ordered Hf$_{1.5}$Zr$_{1.5}$O [No. 150] by DFT-PBEsol -> enthalpy of formation -1.48 eV atom⁻¹
Sr$_{3}$As$_{2}$O$_{8}$ [No. 166], neutral $\mathrm{Vac_{O}}$ (2-fold site), 52 atoms/cell by PBE0+D4 -> calculated widest gap in the density of states around E$_{F}$ 5.612 eV, calculated gap between the highest occupied and lowest unoccupied levels 5.612 eV
ZnSiN$_{2}$(11$\bar{2}$0) slab [No. 156], t$_{film}$ = 4.6 Å by DFT-PBE -> surface formation energy 1.22 J/m2
In$_{3}$PAs$_{2}$ [No. 156] by DFT-HSE06 -> calculated widest gap in the density of states around E$_{F}$ 0.444 eV, calculated gap between the highest occupied and lowest unoccupied levels 0.444 eV [measured: In3PAs2 (alloy, F-43m): band gap = 0.7 eV (0 K, transmission edge and photoluminescence)]